{"formula": "Bi₂O₂Te", "sg": "I4/mmm", "case": "+1% uniaxial strain along [110], other dimensions held", "xc": "HSE", "calculated minimum direct band gap [eV]": 1.612}
{"formula": "magnesium cadmium mercury sulfide MgCd₂HgS₄", "sg": "I-42m", "xc": "MN15", "calculated minimum direct band gap [eV]": 3.452, "median of the optical transition energies [eV]": 8.298}
{"formula": "S₂As₂O₉", "sg": "P2₁/c", "case": "at 1.5 GPa", "xc": "optB88-vdW", "calculated minimum direct band gap [eV]": 4.325}
{"formula": "AlAsO₄", "sg": "C222₁", "case": "-3% biaxial strain in the (001) plane, other dimensions held", "xc": "GLLB-SC", "calculated minimum direct band gap [eV]": 7.729}
{"formula": "Sc₃AsS₃", "sg": "Cm", "xc": "GW (G₀W₀@r2SCAN)", "calculated minimum direct band gap [eV]": 3.421, "median of the optical transition energies [eV]": 6.220}
{"formula": "scandium niobium oxide ScNbO₄", "sg": "Cmmm", "xc": "evGW0@r2SCAN", "calculated minimum direct band gap [eV]": 3.936, "experimental value": "ScNbO4 (monoclinic wolframite-type, P2/c): band gap = 4.8 eV (powder, UV-vis diffuse reflectance)"}
{"formula": "Cd₅ZnS₂Te₄", "sg": "Cm", "xc": "HSE", "calculated minimum direct band gap [eV]": 1.393}
{"formula": "BaPd2S4", "sg": "P21/m", "case": "+1.6% biaxial strain in the (001) plane", "xc": "PBE0-1/3", "calculated minimum direct band gap [eV]": 3.458}
{"formula": "gallium aluminum nitride GaAl₄N₅", "sg": "I-4", "case": "+2% uniaxial strain along [110]", "xc": "DD-r2SCANH", "calculated minimum direct band gap [eV]": 5.606}
{"formula": "CsInZnSe2", "sg": "Cmme", "xc": "HSE", "calculated minimum direct band gap [eV]": 0.545}
{"formula": "tungsten molybdenum oxide W₃MoO₁₂", "sg": "I4mm", "xc": "vdW-DF3-opt2", "calculated minimum direct band gap [eV]": 0.385}
{"formula": "C6Cl2N4S2", "sg": "P21/c", "xc": "r2SCAN+D3(BJ)-ATM", "calculated minimum direct band gap [eV]": 1.312}
{"formula": "delafossite YCuO₂", "sg": "R-3m", "case": "+2% biaxial strain in the (0001) plane", "xc": "B3LYP", "calculated minimum direct band gap [eV]": 4.513}
{"formula": "potassium bismuth zirconium oxide KBiZr₂O₆", "sg": "R3", "xc": "DSH", "calculated minimum direct band gap [eV]": 5.837, "median of the optical transition energies [eV]": 9.203}
{"formula": "Ga₅AlP₂Sb₄", "sg": "C2", "xc": "HSE", "calculated minimum direct band gap [eV]": 1.297}
{"formula": "Cu2ZnSnS4", "sg": "I-42m", "xc": "HSE", "calculated minimum direct band gap [eV]": 1.317}
{"formula": "SrSiF₆", "sg": "R-3", "case": "on the lattice of SrGeF6", "xc": "GGA-PBEsol", "calculated minimum direct band gap [eV]": 7.338}
{"formula": "B8P6SbAs", "sg": "Amm2", "case": "-1.2% uniaxial strain along [001]", "xc": "DD-RSH-CAM", "calculated minimum direct band gap [eV]": 1.730}
{"formula": "PCl₅", "sg": "P2₁/c", "xc": "rVV10", "calculated minimum direct band gap [eV]": 1.935}
{"formula": "cadmium nitride CdN₃", "sg": "P2₁/c", "case": "at 4 GPa", "xc": "PBEsol+D3(BJ)", "calculated minimum direct band gap [eV]": 0.888}
{"formula": "potassium tin oxide K₂Sn₂O₅", "sg": "C2/m", "xc": "DFT-LDA", "calculated minimum direct band gap [eV]": 1.234}
{"formula": "Be₃Zn₄S₅Se₂", "sg": "R3m", "case": "+2.25% shear strain between [1-100] and [0001]", "xc": "HSE", "calculated minimum direct band gap [eV]": 3.795, "E_strained − E_unstrained [meV per atom]": 0.973, "shear stress [GPa]": 0.806}
{"formula": "wurtzite ZnPo", "xc": "B3PW91", "calculated minimum direct band gap [eV]": 0.720, "ΔE relative to the ZB phase [meV per atom]": 6.38}
{"formula": "TlZn2I5", "sg": "C2", "case": "on the lattice of CsZn2I5", "xc": "HSE", "calculated minimum direct band gap [eV]": 4.064}
{"formula": "lithium zirconium iridium silicide LiZrIrSi", "sg": "F-43m", "xc": "HSE", "calculated minimum direct band gap [eV]": 2.805, "harmonic average of the effective mass of holes over crystal directions [m_e]": 0.607, "G_VRH [GPa]": 86.60, "VRH Young's modulus [GPa]": 223.2, "single-crystal elastic constant C11 [GPa]": 259.1, "single-crystal elastic constant C12 [GPa]": 134.6}
{"formula": "lithium niobium sulfide Li₃Nb₂S₁₁", "sg": "C2/c", "xc": "HSE", "calculated minimum direct band gap [eV]": 1.977, "harmonic average of the effective mass of holes over crystal directions [m_e]": 1.372}
{"formula": "magnesium telluride MgTe", "sg": "P4₂/mnm", "case": "-1% uniaxial strain along [100]", "xc": "HSE", "calculated minimum direct band gap [eV]": 3.294, "median of the optical transition energies [eV]": 6.045, "E_strained − E_unstrained [meV per atom]": 0.080, "σ_uniaxial (tensile > 0) [GPa]": -0.037, "experimental value": "unstrained MgTe (F-43m): band gap = 3.6 eV"}
{"formula": "cesium sodium vanadium selenide CsNa₂VSe₄", "sg": "I-42m", "xc": "AK13", "calculated minimum direct band gap [eV]": 1.704}
{"formula": "Cs₂UO₂Cl₄", "sg": "C2/m", "xc": "HSE", "calculated minimum direct band gap [eV]": 4.208}
{"formula": "C14H4S12", "sg": "P-1", "xc": "HSE06+D3(BJ)", "calculated minimum direct band gap [eV]": 2.028}
{"formula": "gold copper oxide AuCuO", "sg": "P2₁/m", "case": "+1% biaxial strain in the (100) plane", "xc": "r²SCAN", "calculated minimum direct band gap [eV]": 0.357}
{"formula": "Cd2SSe", "sg": "R-3m", "case": "+4.5% shear strain between [1-100] and [11-20]", "xc": "HSE", "calculated minimum direct band gap [eV]": 0.692, "E_strained − E_unstrained [meV per atom]": 4.746, "shear stress [GPa]": 1.592}